Co(SCN)2 (C2/m) | r2SCAN+U | atomic volume 17.4 Å^3/atom [experiment: volume 16.55 Å³/atom (2 K, diffraction)]
cubic titanium mercury nitride (Ti4Hg2N) (Fd-3m, No. 227), (210) surface | r2SCAN+rVV10 | γ_surf 1.75 J/m^2
tetragonal Ru2SiB2(103) (I4/mmm, No. 139) | the study of adsorption in HSE06+D4 (starting from r2SCAN's structures) | energy of adsorption of hydrogen from D4-corrected HSE06 -0.81 eV
CaAg24Mg7F48 (P-1) | r²SCAN | atomic volume 13.4 Å^3/atom
tetragonal intermetallic Tc2Al (I4/mmm, No. 139) | r²SCAN | bulk modulus 244 GPa
tetragonal TaLiTeO6 (P-421m, No. 113) | r2SCAN+rVV10 | crystallographic density Dx 6.62 g/cm^3 | energy above the convex hull of competing phases 118 meV atom⁻¹ | cohesive energy 5.30 eV per atom
monoclinic AgMoO6P (P21/c, No. 14), nitrogen-on-oxygen substitution (N(O)) | the study of a defect (r2SCAN, along one configuration coordinate) | Huang–Rhys parameter S of the defect center 10.8 | width of the acceptor-related luminescence band at room temperature 0.567 eV
monoclinic scandium vanadium oxide (ScV2O6) (Cm, No. 8), (010) surface, on: anion, u: V 0 | r2SCAN+U with 0 eV on V | ΔE_H* (anion site) -0.66 eV
rhombohedral InHgPSe (R3m, No. 160) | r²SCAN | formation enthalpy -0.33 eV per atom
rhombohedral calcium titanate (R-3, No. 148) | HSE06 | calculated minimum direct band gap 5.47 eV | crystallographic density Dx 3.74 g/cm^3 | energy above the convex hull of competing phases 34 meV atom⁻¹ [experiment: CaTiO3 (orthorhombic perovskite, Pnma): smallest direct gap 3.5 eV (Gamma-Gamma, approximate); CaTiO3 (perovskite, Pnma): density 4.044 g/cm³ (at STP)]
hexagonal intermetallic HfCoSn (P-62c, No. 190), NM calculation | r²SCAN | formation enthalpy -0.36 eV per atom
BaSi2O2N2 (Pbcn) | r2SCAN+U ΔSCF, scaled to measurement | est. first 4f-to-5d transition energy of Ce(III) in absorption 3.28 eV
Pr2Zr2O7 (Fd-3m), neutral O vacancy | r²SCAN (remark: 4f moments left out) | change in total cell magnetization due to one vacancy 0.00 Bohr magnetons
orthorhombic thulium titanium oxide (Tm2TiO5) (Pnma, No. 62), interstitial oxygen (O(i)) | the study of a defect in HSE06 (with r2SCAN's lattice and size correction) (remark: 4f levels left out) | HSE06 donor ionization energy 5.13 eV | HSE06 acceptor ionisation energy of the defect, measured from the top of the valence band 2.62 eV | ionisation energy of the defect's deepest level with respect to the nearer band edge (HSE06) 2.62 eV
triclinic cesium gallium selenide (Cs4Ga2Se5) (P-1, No. 2) | r2SCAN+rVV10 | bulk modulus 16 GPa
monoclinic sodium gallium arsenide (Na6GaAs3) (P21/c, No. 14) | r2SCAN+rVV10 | atomic volume 22.8 Å^3/atom